formula; space group; system; functional; remark; result; observed
monoclinic NbMo2Se4; #12; ε_[001] = +2%, uniaxial; DFT-PBEsol; -; cell volume per atom 18.4 Å^3/atom; -
monoclinic In3Ga3As5Sb; #8; ε_[010] = +2.25%, uniaxial; DFT-PBE; -; cell volume per atom 27.9 Å^3/atom; -
rhombohedral Hg3ZnSSe3; #160; in the Cd3ZnSSe3 lattice; DFT-PBE; doubtful; "shear modulus (VRH average) 15.08 GPa; E_VRH 41.32 GPa; single-crystal elastic constant C11 79.65 GPa; single-crystal elastic constant C12 44.29 GPa; single-crystal elastic constant C13 36.28 GPa; single-crystal elastic constant C33 83.33 GPa"; -
orthorhombic Ag5CuIn2; #25; -; DFT (LDA); doubtful: it includes the strain energy of another functional's geometry; E_form 0.02 eV per atom; -
GdNiSb; F-43m; -; DFT-PBE; -; "calculated density 8.520 g/cm³; nearest-neighbor distance averaged over all atoms 2.775 angstrom; a 6.409 angstrom; mean distance d_avg of the 4 nearest atoms from the Gd site 2.775 angstrom"; a = 6.324 Å (powder)
tetragonal BaYCu2O5; #123; (001)-plane biaxial strain: -2.25%, cell clamped out of plane; DFT-r2SCAN; -; calculated band-gap energy 0.00 eV; -
Zr3Sn3N8; R-3m; -; PW91; -; calculated band-gap energy 1.76 eV; -
rhombohedral Al7P4As3; #160; ordered R3m structure with 29% unlike-atom pairs; GFN1-xTB (tight binding); doubtful: it includes the strain energy of another functional's geometry; relative energy vs. the R3m ordering with 43% heteroatomic pairs 5.548 meV/atom; -
rhombohedral Ta2CSi; #166; -; DFT-PBE; doubtful: it includes the strain energy of another functional's geometry; E_form -0.38 eV per atom; -
Ga3PAs2; P63mc; +1.6% biaxial strain in the (10-10) plane; GFN1-xTB (tight binding); -; cell volume per atom 24.0 Å^3/atom; -
monoclinic SnSi3O8; #10; ε_[001] = -1.5%, uniaxial; HSE06@PBE; -; calculated band-gap energy 5.09 eV; -
trigonal Ag3Bi2PSe6; #164; -; PET-MAD-S 1.6 (machine-learned potential); without LO-TO splitting; highest Γ-point phonon frequency 252 cm^-1; -
rhombohedral HfSi4C5; #160; -; PET-MAD-S 1.6 (machine-learned potential); -; wavenumber of the lowest-lying optical phonon at the Brillouin zone centre (negative if imaginary) 57.94 cm^-1; -
trigonal VSnS4; #156; -; LDA+U; -; largest local spin magnetic moment μ_spin 1.407 Bohr magnetons; -
cubic CsI; #225; -; SCAN; -; calculated lowest direct band-gap energy E_dir 4.418 eV; CsI (B2 (CsCl-type), Pm-3m): band gap = 6.3 eV
hexagonal CrSi2; -; -; r2SCAN+rVV10; -; "shear modulus (VRH average) 178.8 GPa; E_VRH 423.2 GPa; single-crystal elastic constant C11 461.5 GPa; single-crystal elastic constant C12 75.98 GPa; single-crystal elastic constant C13 116.2 GPa"; shear modulus = 147 GPa, Young's modulus = 347 GPa, C11 = 372.2 GPa (single crystal), C12 = 45.3 GPa (single crystal), C13 = 82.6 GPa (single crystal)
R8 Si; -; biaxially strained by -0.5% in the (0001) plane; DFT-PBEsol; -; wavenumber of the lowest-lying optical phonon at the Brillouin zone centre (negative if imaginary) 116.5 cm^-1; -
monoclinic Y3AlO6; #8; -; MACE-MPA-0 (machine-learned potential); -; wavenumber of the lowest-lying optical phonon at the Brillouin zone centre (negative if imaginary) 78.02 cm^-1; -
Si5GeN8; Pm; -; DFT-PBEsol; -; E_form -1.16 eV per atom; -
trigonal Sb2STe2; #156; -; PBE+D3(BJ); -; E_form -0.18 eV per atom; -
monoclinic Sn2Pb3SSe4; #8; -; MACE-MPA-0 (machine-learned potential); -; E_form -0.51 eV per atom; -
monoclinic Sn3Si2GeSe12; #3; under an applied pressure of 2.5 GPa; DFT-PBE; doubtful; reciprocal of the direction-averaged inverse hole effective mass 0.572 m₀; -
GaAlNSb; P3m1; -; PET-OMAD-S (machine-learned potential); -; wavenumber of the lowest-lying optical phonon at the Brillouin zone centre (negative if imaginary) 38.75 cm^-1; -
monoclinic PtNi3Si4; #6; under an applied pressure of 2.5 GPa; DFT-PBE; -; "distance from platinum to the furthest atom in its first coordination sphere 2.777 angstrom; change in cell volume -1.437 %"; -